Formula, Symmetry, Case, Functional, Result, observed
Co₂MgSi, "Fm3̄m, cubic", -, DFT-r2SCAN, density 6.314 g/cm³; mean distance to the nearest neighbour 2.441 Å; lattice constant a 5.637 Å; mean distance from the Mg site to its 8 nearest neighbours 2.441 Å, -
NaFe₂BiO₆, "R3, rhombohedral", (0001)-layered antiferromagnetic order, DFT-r2SCAN, density 6.678 g/cm³; mean distance to the nearest neighbour 1.957 Å, -
L12 TiCo3, Pm-3m, +3% biaxial strain in the (110) plane, DFT-PBEsol, density 7.977 g/cm³; mean distance to the nearest neighbour 2.466 Å; shortest distance from Ti to its first shell of neighbours 2.466 Å; longest distance from Ti to its first shell of neighbours 2.590 Å; strain normal to the (110) plane -1.938 %, -
Bi₂Ge₂O₇, "Fd3̄m, cubic", -, DFT-HSE06, density 8.607 g/cm³; mean distance to the nearest neighbour 2.004 Å; lattice constant a 10.14 Å; mean distance from the Ge site to its 6 nearest neighbours 1.932 Å, -
Y2AuCu, Fm-3m, -, DFT-PBEsol, density 8.526 g/cm³; mean distance to the nearest neighbour 3.027 Å; lattice constant a 6.990 Å; mean distance from the Cu site to its 8 nearest neighbours 3.027 Å, -
Y₂NiPtGa₄Al₈, "I4/mmm, tetragonal", -, DFT-r2SCAN, density 5.452 g/cm³; mean distance to the nearest neighbour 2.517 Å; lattice constant a 5.855 Å; lattice constant c 16.46 Å; mean distance from the Ni site to its 8 nearest neighbours 2.430 Å, -
Cu3Au-type PtCu₃, -, +2% biaxial strain parallel to (110), DFT-r2SCAN, density 12.52 g/cm³; mean distance to the nearest neighbour 2.560 Å; shortest distance from Pt to its first shell of neighbours 2.560 Å; longest distance from Pt to its first shell of neighbours 2.658 Å; strain normal to the (110) plane -1.738 %, -
HfNiPb, "Pnma, orthorhombic", -, DFT-r2SCAN, density 13.12 g/cm³; mean distance to the nearest neighbour 2.644 Å; lattice constant a 6.753 Å; lattice constant b 4.022 Å; lattice constant c 8.284 Å; mean distance from the Ni site to its 9 nearest neighbours 2.816 Å, -
C₁₂H₁₀Cl₂ZnN₂O₄, "P1̄, triclinic", -, r2SCAN+D3(BJ), density 1.992 g/cm³; mean distance to the nearest neighbour 1.251 Å; lattice constant a 3.555 Å; lattice constant b 6.556 Å; lattice constant c 13.98 Å; mean distance from the Zn site to its 6 nearest neighbours 2.369 Å, -
BaZrP₂, "P4/nmm, tetragonal", -, DFT-PBEsol, density 4.360 g/cm³; mean distance to the nearest neighbour 2.627 Å; lattice constant a 4.872 Å; lattice constant c 9.321 Å; mean distance from the Zr site to its 5 nearest neighbours 2.526 Å, -
MnCr₄Al, "F4̄3m, cubic", -, DFT-r2SCAN, density 6.476 g/cm³; mean distance to the nearest neighbour 2.482 Å; lattice constant a 6.675 Å; mean distance from the Mn site to its 16 nearest neighbours 2.800 Å, -
Sr2Rh2Pt, Immm, -, DFT-r2SCAN, density 8.482 g/cm³; mean distance to the nearest neighbour 2.795 Å; lattice constant a 4.669 Å; lattice constant b 5.139 Å; lattice constant c 9.402 Å; mean distance from the Pt site to its 4 nearest neighbours 2.680 Å, -
BaCaSeTe, Cm, -, DFT-HSE06, density 4.624 g/cm³; mean distance to the nearest neighbour 3.166 Å; lattice constant a 15.94 Å; lattice constant b 9.189 Å; lattice constant c 9.223 Å; β of the conventional cell 125.3 °, -
YPb₃, "Pm3̄m, cubic", -, DFT-r2SCAN, density 10.27 g/cm³; mean distance to the nearest neighbour 3.438 Å; lattice constant a 4.862 Å; mean distance from the Pb site to its 12 nearest neighbours 3.438 Å, a = 4.813 Å (experimental value quoted from Havinga et al. 1970)
Mo3NbCN2, Imm2, -, DFT-r2SCAN, density 8.789 g/cm³; mean distance to the nearest neighbour 2.142 Å; lattice constant a 4.279 Å; lattice constant b 4.307 Å; lattice constant c 8.629 Å; mean distance from the Mo site to its first shell of neighbours 2.171 Å, -
VRuNiPt, "Pmmm, orthorhombic", -, DFT-r2SCAN, density 12.95 g/cm³; mean distance to the nearest neighbour 2.577 Å; lattice constant a 3.559 Å; lattice constant b 3.726 Å; lattice constant c 3.924 Å; mean distance from the Ni site to its 12 nearest neighbours 2.644 Å, -
PdCd, "Pm3̄m, cubic", -, DFT-r2SCAN, density 10.71 g/cm³; mean distance to the nearest neighbour 2.804 Å; lattice constant a 3.237 Å; mean distance from the Cd site to its 8 nearest neighbours 2.804 Å, -
TiMoCo₃Ga₃, "P4̄m2, tetragonal", -, DFT-PBEsol, density 8.661 g/cm³; mean distance to the nearest neighbour 2.525 Å; lattice constant a 3.570 Å; lattice constant c 7.971 Å; mean distance from the Ga site to its 12 nearest neighbours 2.641 Å, -
CuPbF₆, "P3, trigonal", -, DFT-r2SCAN, density 5.798 g/cm³; mean distance to the nearest neighbour 1.993 Å; lattice constant a 5.152 Å; lattice constant c 14.38 Å, -
WCoNi₂Si₅, "Imm2, orthorhombic", -, DFT-r2SCAN, density 6.925 g/cm³; mean distance to the nearest neighbour 2.316 Å; lattice constant a 3.796 Å; lattice constant b 3.797 Å; lattice constant c 16.66 Å; mean distance from the W site to its 10 nearest neighbours 2.594 Å, -
TiTaV₂C₄, "C2/m, monoclinic", -, DFT-r2SCAN, density 8.011 g/cm³; mean distance to the nearest neighbour 2.100 Å; lattice constant a 10.02 Å; lattice constant b 3.032 Å; lattice constant c 5.248 Å; β of the conventional cell 100.1 °, -
ZrMoSnSe6, P3m1, -, rev-vdW-DF2, density 6.069 g/cm³; mean distance to the nearest neighbour 2.661 Å; lattice constant a 3.673 Å; lattice constant c 18.26 Å; mean distance from the Mo site to its 6 nearest neighbours 2.609 Å, -
Pb3S2Te, P-3m1, P3m1 order with 33% unlike pairs, DFT-HSE06, density 7.761 g/cm³; mean distance to the nearest neighbour 3.038 Å; lattice constant a 4.344 Å; lattice constant c 21.30 Å, -
CeScNi2Bi2, P-4m2, -, DFT-PBEsol, density 9.331 g/cm³; mean distance to the nearest neighbour 2.742 Å; lattice constant a 4.492 Å; lattice constant c 6.355 Å; mean distance from the Sc site to its 4 nearest neighbours 2.723 Å, -